{"compound": "stishovite (SiO2)", "space_group": "No. 136", "system": "(001) slab, 5.4 Å slab", "method": "HSE06@PBE", "theoretical band gap [eV]": 6.28, "experiment": "bulk SiO2 (P42/mnm): optical gap 8.75 eV (single crystal, 290 K, optical absorption threshold)"}
{"compound": "alpha-LiGaO2 (11-20) surface", "system": "8.7 Å slab", "method": "WC", "theoretical band gap [eV]": 2.63, "experiment": "bulk LiGaO2 (Pna21): band gap 5.2 eV"}
{"compound": "ordered TiGe0.5Si1.5 (110) surface", "space_group": "No. 20", "system": "11.9 Å slab", "method": "PBE", "theoretical band gap [eV]": 0.00}
{"compound": "sphalerite (ZnS)", "method": "HSE06@PBE", "theoretical band gap [eV]": 3.41, "experiment": "band gap 3.6 eV (sphalerite, at Γ)"}
{"compound": "Cd2SeTe", "space_group": "P3m1", "method": "HSE06@PBE", "theoretical band gap [eV]": 0.94}
{"compound": "Th-Cd compound ThCd3", "space_group": "No. 194", "method": "r²SCAN", "theoretical band gap [eV]": 0.00}
{"compound": "CdHgTe2", "space_group": "R3m", "method": "revTPSS", "theoretical band gap [eV]": 0.00}
{"compound": "SrCu2O3", "space_group": "Cmmm", "system": "(100) surface, 3.9 Å film", "method": "WC", "remark": "doubtful: the gap is so narrow that the bands may be crossed or inverted", "theoretical band gap [eV]": 0.04}
{"compound": "ordered SnS0.5Te0.5 (010) surface", "space_group": "No. 8", "system": "8.5 Å slab", "method": "PBE", "theoretical band gap [eV]": 0.69}
{"compound": "vanadium niobium sulfide (VNbS4)", "space_group": "No. 65", "system": "(100) slab, 16.4 Å slab", "method": "PBE", "theoretical band gap [eV]": 0.00}
{"compound": "zinc-blende ScN (110) surface", "system": "8.6 Å slab", "method": "PBEsol", "theoretical band gap [eV]": 1.45, "experiment": "bulk ScN (Fm-3m): band gap 0.9 eV"}
{"compound": "GaAlO3", "space_group": "R-3", "system": "(0001) surface, 8.9 Å film", "method": "HSE06@PBE", "theoretical band gap [eV]": 5.23, "experiment": "GaAlO3 (alloy, R-3c): band gap 6.45 eV (film, XPS energy-loss onset)"}
{"compound": "In2Si2O7", "space_group": "No. 12", "method": "HSE06@PBE", "theoretical band gap [eV]": 5.02}
{"compound": "PbSnSTe (11-20) surface", "space_group": "No. 160", "system": "4.4 Å slab", "method": "PBE", "theoretical band gap [eV]": 1.28}
{"compound": "RuNi2Cu2", "space_group": "C2/m", "system": "(001) surface, 12.2 Å film", "method": "PBEsol", "theoretical band gap [eV]": 0.00}
{"compound": "lithium sodium silver oxide (LiNa2AgO2)", "space_group": "No. 15", "method": "r²SCAN+rVV10", "theoretical band gap [eV]": 2.07}
{"compound": "titanium vanadium niobium silicide (TiV2NbSi4)", "space_group": "No. 25", "method": "r²SCAN", "theoretical band gap [eV]": 0.00}
{"compound": "Bi2SSeTe", "space_group": "No. 160", "system": "ultrathin sheet, 2L", "method": "RPBE+D3", "theoretical band gap [eV]": 0.58}
{"compound": "C40 TaSi2 (0001) surface", "system": "6.6 Å slab", "method": "r²SCAN+rVV10", "theoretical band gap [eV]": 0.00, "experiment": "bulk TaSi2 (P6422): band gap 0 eV (a metal, no gap)"}
{"compound": "rutile HfO2", "space_group": "P42/mnm", "system": "(001) surface, 4.8 Å film", "method": "PBEsol", "theoretical band gap [eV]": 2.57, "experiment": "bulk HfO2 (phase not stated): band gap 5.8 eV (approximate value)"}
{"compound": "gallium nitride (GaN)", "system": "film, in (10-10) orientation,, about 11 Å thick, with aluminum in place of the outermost gallium", "method": "PBE", "theoretical band gap [eV]": 1.61}
{"compound": "alpha-Ga2O3 (10-11) surface", "space_group": "No. 167", "system": "4.2 Å slab", "method": "PBE+D3", "theoretical band gap [eV]": 2.22, "experiment": "bulk Ga2O3 (α, corundum, R-3c): band gap 5.1 eV"}
{"compound": "ordered Mg0.5Cd0.5Cl2", "space_group": "No. 12", "method": "HSE06", "theoretical band gap [eV]": 5.33}
{"compound": "GeO2", "system": "(101) film, about 7 Å thick", "method": "PBE0@PBE", "theoretical band gap [eV]": 3.55}
{"compound": "scheelite-type LuVO4", "space_group": "I41/a", "method": "SCAN", "theoretical band gap [eV]": 2.84, "experiment": "LuVO4 (I41/amd): band gap 3.87 eV (luminescence excitation spectra)"}
{"compound": "barium titanium manganese antimonide (Ba2TiMnSb4)", "space_group": "No. 119", "system": "(100) slab, 4.4 Å slab", "method": "PBE", "theoretical band gap [eV]": 0.00}
{"compound": "ordered SrSe0.5S0.5 (110) surface", "space_group": "No. 123", "system": "12.4 Å slab", "method": "LDA", "theoretical band gap [eV]": 2.47}
{"compound": "LiGaSeS", "space_group": "No. 8", "method": "GW (G0W0 from PBE)", "theoretical band gap [eV]": 1.44}
{"compound": "ScVSi4", "space_group": "F222", "system": "(110) surface, 4.2 Å film", "method": "vdW-DF-C09", "theoretical band gap [eV]": 0.00}
{"compound": "ordered ZnTe0.5Se0.5", "space_group": "No. 115", "method": "PBEsol", "theoretical band gap [eV]": 0.91, "experiment": "ZnTe0.5Se0.5 (alloy, F-43m): band gap 2.3 eV"}
{"compound": "baddeleyite-type TiO2 (100) surface", "space_group": "No. 14", "system": "14.1 Å slab", "method": "r²SCAN", "theoretical band gap [eV]": 2.71, "experiment": "bulk TiO2 (phase not stated): band gap 3.03 eV (0 K)"}
{"compound": "NaCuZn2H6", "space_group": "Fm-3m", "method": "PBEsol", "theoretical band gap [eV]": 0.00}